With WC, we obtain for ordered Ga0.25Sc0.75N in Pmm2, No. 25 a volume per atom of 13 Å^3/atom.
Calculations on Mg3PAs in Cmme, No. 67 with PET-OMAD-S+D3(BJ) (machine-learned potential) yield a volume per atom of 21 Å^3/atom.
With DFT-r2SCAN, we obtain for Rh in Fm-3m a volume per atom of 14 Å^3/atom. When Rh (Fm-3m) is measured, the volume is 13.75 Å³/atom (diffraction).
With PET-OMAD-S (machine-learned potential), we obtain for In4PAs3 in R3m a volume per atom of 28 Å^3/atom.
Calculations on CeYCo4Si4 in C2/m (-2% biaxial strain in the (001) plane) with DFT (LDA) yield a volume per atom of 14 Å^3/atom.
Calculations on matlockite-type LaOCl with PET-OMAD-S (machine-learned potential) yield a volume per atom of 20 Å^3/atom. In the lab, it shows a volume of 19.46 Å³/atom (diffraction).
With DFT-PBE, we obtain for ZrHf2SiO8 in Pmm2, No. 25 a volume per atom of 11 Å^3/atom.
Calculations on Nb2LiNaO6 in R3, No. 146 (-0.8% axial strain in the [0001] direction) with DFT-r2SCAN yield a volume per atom of 11 Å^3/atom.
Calculations on HgCdSSe in R3m, No. 160 (+0.8% axial strain in the [0001] direction) with DFT (LDA) yield a volume per atom of 26 Å^3/atom.
Calculations on HfZr3O8 in P-4m2 (-0.8% uniaxial strain along [001]) with DFT-PBEsol yield a volume per atom of 11 Å^3/atom.
With DFT-PBE, we obtain for beta-Al2Ca3N4 (+1% axial strain in the [001] direction) a volume per atom of 14 Å^3/atom. In experiments on unstrained Al2Ca3N4 (C2/c), the volume is 13.42 Å³/atom (293 K, diffraction).
Calculations on Al2InScO6 in R3, No. 146 (-1% biaxial strain parallel to (0001)) with PET-OMAD-S (machine-learned potential) yield a volume per atom of 10 Å^3/atom.
Calculations on alpha-Sn in Fd-3m, No. 227 with DFT-r2SCAN yield a volume per atom of 35 Å^3/atom. When it is measured, the volume is 34.19 Å³/atom (diffraction).
Calculations on 3R-MoS2 (+2.4% axial strain in the [11-20] direction) with PBE+D3(BJ) yield a volume per atom of 17 Å^3/atom. As measured, unstrained MoS2 (R3m) has a volume of 17.68 Å³/atom (diffraction).
Calculations on V2SO6 in P42/mnm with PBE+U yield a volume per atom of 10 Å^3/atom.
Calculations on SnGe2Se3 in Cm, No. 8 with DFT-PBEsol yield a volume per atom of 24 Å^3/atom.
With r²SCAN+rVV10, we obtain for 1T-TiTe2 in P-3m1 (-0.8% biaxial strain in the (0001) plane) a volume per atom of 27 Å^3/atom. Experimentally, unstrained TiTe2 (P-3m1) has a volume of 26.76 Å³/atom (diffraction).
With DFT-r2SCAN, we obtain for Sn2Au3Pd3 in Pmm2, No. 25 (-0.8% biaxial strain parallel to (001)) a volume per atom of 17 Å^3/atom.
With revTPSS, we obtain for AlCu2Ni in P2/m, No. 10 a volume per atom of 12 Å^3/atom.
Calculations on Cr2Sr3O5F2 in I4/mmm, No. 139 with PBE+U yield a volume per atom of 14 Å^3/atom.
With MACE-MPA-0 (machine-learned potential), we obtain for TiSn in P63mc a volume per atom of 24 Å^3/atom.
Calculations on HgNdMgNa in F-43m, No. 216 (+1% axial strain in the [001] direction) with SevenNet-l3i5 (machine-learned potential) (remark: not the ground state) yield a volume per atom of 27 Å^3/atom.
Calculations on Mg4ZrGeO8 in C2/m with DFT-PBE yield a volume per atom of 12 Å^3/atom.
With TPSS, we obtain for cubic ZrCaO3 in Pm-3m, No. 221 a volume per atom of 14 Å^3/atom. When it is measured, the volume is 12.99 Å³/atom (diffraction).